DFT results

| Crystal | Space group | Case | Theory | Remark | Result | measured |
|---|---|---|---|---|---|---|
| Al3NP2 | P3m1 | - | MACE-MPA-0 (machine-learned potential) | - | formation energy -0.65 eV atom⁻¹ | - |
| KSnI2Br | P4/mmm | - | AM05 | - | calculated direct band gap 0.176 eV | - |
| BaMg2P2 | P-3m1 | -1.2% (10-10) biaxial strain | AM05 | - | mean atomic volume 24.5 Å^3/atom | - |
| Mg3B2O6 | Pnnm | -0.75% biaxial strain in the (010) plane | PBEsol | - | ΔE vs. the undeformed cell 1.213 meV/atom; mean biaxial stress (tension positive) -2.471 GPa | - |
| CsMnI3 | P63/mmc | - | PBE | - | directionally averaged hole effective mass (harmonic mean) 2.684 m0; largest single-site spin moment (m_max) 4.325 Bohr magnetons | ordered moment = 3.7 μB (powder, for Mn, neutron diffraction) |
| PdAg7 | Pmm2 | - | EAM (force field) | - | arithmetic mean of the Voigt and Reuss shear moduli 32.51 GPa; aggregate Young's modulus Y (VRH) 88.54 GPa | - |
| LaAgZn | P-6m2 | - | vdW-DF | - | θD from elastic constants 197.2 K | - |
| Li3Ta2NbO9 | P-3m1 | - | SevenNet-l3i5 (machine-learned potential) | - | mean atomic volume 12.6 Å^3/atom | - |
| WMo6 | Fmmm | under biaxial strain of +2.25% in the (001) plane, other dimensions fixed | PBE | - | electronic DOS in a window of about ±0.2 eV centered on the Fermi energy 0.572 states/eV per atom | - |
| Cs2PtCl3I3 | R3m | - | SevenNet-l3i5 (machine-learned potential) | - | formation energy -1.11 eV atom⁻¹ | - |
| hafnia | P4_2/nmc | -1.2% (001) biaxial strain | PBEsol | - | static dielectric constant ε0 43.1 | HfO2 (phase not stated): static permittivity = 25 (gate dielectric) |
| ordered Ta0.5Nb0.5O2 | Cmmm | - | SevenNet-l3i5 (machine-learned potential) | - | bulk modulus B0 221 GPa | - |
| WMoS2Se2 | P3m1 | - | LDA | doubtful: it includes the strain energy of another functional's geometry | formation energy -0.92 eV atom⁻¹ | - |
| Cd5HgS6 | P3m1 | strained +1.12% in shear between [0001] and [11-20] | GLLB-SC | - | directionally averaged hole effective mass (harmonic mean) 0.417 m0 | - |
| monoclinic sodium hydroxide | - | ε = +3% along [010], all other strain components zero | GW (G0W0 from PBE) | - | calculated energy gap 5.79 eV | - |
| Mo2Ru2CN3 | P3m1 | - | r2SCAN | - | lattice parameter a 2.905 Å; lattice parameter c 11.40 Å; mass density 8.932 g/cm3; mean nearest-neighbor separation 2.044 Å; minimum first-shell coordination distance d_min of C 2.044 Å; maximum distance from C to its first-shell neighbors 2.282 Å | - |